[PBEsol+D3(BJ)] CaGa2Bi2O7 [R32]: calculated E_g (direct) = 3.176 eV
[B1WC] N (nitrogen) [Cmcm], ε_[010] = +1.5%, uniaxial: calculated E_g (direct) = 9.246 eV; vs measured: N2 (Pa-3): optical gap = 8.5 eV (film, 6 K, VUV absorption)
[B3PW91] TlPSSe2 [Immm]: calculated E_g (direct) = 2.580 eV
[rVV10] ZnGa2SiO6 [P-3m1]: calculated E_g (direct) = 0.310 eV
[HSE06] Pb3PtS7Te [R3m]: calculated E_g (direct) = 0.995 eV
[r²SCAN] Cd2BeS2Te [I-4m2]: calculated E_g (direct) = 1.299 eV
[LDA] CdGaAsS [R3m], ε_biax = +1% in the (0001) plane: calculated E_g (direct) = 0.502 eV
[HSE06] Ba3CaSe4 [P4/mmm], ε_[110] = -3%, uniaxial: calculated E_g (direct) = 2.672 eV
[HSE06] 15R-zinc sulfide, uniaxially strained by -4.5% along [1-100], zero transverse strain: calculated E_g (direct) = 3.457 eV; vs measured: unstrained ZnS (zincblende, F-43m): band gap = 3.68 eV (300 K)
[HSE06] rock salt lead telluride [Fm-3m], ε_[111] = +1.2%, uniaxial: calculated E_g (direct) = 1.179 eV, strain energy per atom = 0.656 meV/atom, σ_uniaxial (tensile > 0) = 0.511 GPa; vs measured: unstrained PbTe (rocksalt, Fm-3m): smallest direct gap = 0.32 eV (300 K)
[HSE06] Ag2HgGeSSe3 [Cm], ε_biax = -0.5% in the (001) plane: calculated E_g (direct) = 0.788 eV
[rev-vdW-DF2] LuMgNO [P4/mmm]: calculated E_g (direct) = 0.943 eV